r2SCAN predicts that Hf$_4$GaBi$_2$N$_2$ in P6$_3$/mmc has a V/N of 19 Å³/atom.
r2SCAN gives YPd4HgCd in Cmmm a V/N of 18 Å³/atom.
rev-vdW-DF2 predicts that Ta$_2$Bi in P4/nmm has a V/N of 23 Å³/atom.
r2SCAN gives ordered Hf$_{0.5}$Zr$_{0.5}$O$_2$ in C2/m a V/N of 14 Å³/atom.
r2SCAN predicts that gallium phosphide has a V/N of 20 Å³/atom. As measured, it has a volume of 20.24 Å³/atom (diffraction).
r2SCAN predicts that Cd$_4$Ge$_3$SiP$_8$ in P$\bar{4}$ has a V/N of 22 Å³/atom.
r2SCAN gives Mg2Pd6B in P63mc a V/N of 15 Å³/atom.
r2SCAN predicts that Nb$_2$Si$_3$Te in P4mm has a V/N of 17 Å³/atom.
r2SCAN predicts that Sc$_2$Hf$_3$B$_2$C$_4$ in Cmcm has a V/N of 12 Å³/atom.
r2SCAN predicts that Ni$_6$GeP$_2$ in P$\bar{6}$2c has a V/N of 11 Å³/atom.
r2SCAN predicts that Sr$_3$LaH$_9$ in Pmma has a V/N of 15 Å³/atom.
r2SCAN predicts that Ca$_5$Y$_4$Ge$_{10}$ in Pm has a V/N of 23 Å³/atom.
HSE06 predicts that Bi4Ge3O12 in I-43d has a V/N of 16 Å³/atom. Experimentally, Bi4Ge3O12 (I-43d) has a volume of 15.22 Å³/atom (diffraction).
r2SCAN gives hollandite titanium dioxide a V/N of 13 Å³/atom. Experimentally, TiO2 (P42/mnm) has a volume of 10.39 Å³/atom (diffraction).
r²SCAN+rVV10 gives cadmium sulfide in Imm2 a V/N of 27 Å³/atom. In the lab, CdS (F-43m) shows a volume of 24.81 Å³/atom (diffraction).
r2SCAN predicts that Au3Ti6N4 in P3m1 has a V/N of 12 Å³/atom.
r²SCAN+rVV10 gives tin diselenide in Pnma a V/N of 26 Å³/atom. Experimentally, SnSe2 (P-3m1) has a volume of 25.74 Å³/atom (diffraction).
r2SCAN predicts that Nd$_2$CuGa$_3$ in P6/mmm has a V/N of 22 Å³/atom.
r2SCAN predicts that InAlO$_3$ in Pna2$_1$ has a V/N of 11 Å³/atom.
r²SCAN+rVV10 gives ordered InTe$_{0.5}$Se$_{0.5}$ in P$\bar{6}$m2 a V/N of 32 Å³/atom.
r2SCAN predicts that Ta$_4$AlSiB$_4$ in P2/c has a V/N of 12 Å³/atom.
r2SCAN gives AuCrTe$_4$ in P2$_1$/c a V/N of 26 Å³/atom.
HSEsol gives Cs$_{24}$Sn$_7$As$_2$Te$_{23}$ in P1 a V/N of 45 Å³/atom.
LDA predicts that Ca$_7$Pt$_3$ in P6$_3$mc has a V/N of 26 Å³/atom.
r2SCAN predicts that defect pyrochlore PbTcO$_3$ has a V/N of 14 Å³/atom.
r²SCAN+rVV10 predicts that osmium digermanide in C2/m has a V/N of 16 Å³/atom.
r²SCAN+rVV10 predicts that LiMg$_2$AsI$_2$ in P$\bar{3}$m1 has a V/N of 28 Å³/atom.
r2SCAN gives InSnO$_2$ in R$\bar{3}$m a V/N of 16 Å³/atom.
r2SCAN gives HfPt8 in I4/mmm a V/N of 16 Å³/atom.
r2SCAN predicts that Ca$_2$CuSi$_3$ in P6/mmm has a V/N of 20 Å³/atom.
r2SCAN gives YCo$_4$Ga in Cccm a V/N of 15 Å³/atom.
r2SCAN predicts that Sm2O3 in C2/m has a V/N of 15 Å³/atom. Experiment gives Sm2O3 (C2/m) a volume of 14.97 Å³/atom (diffraction).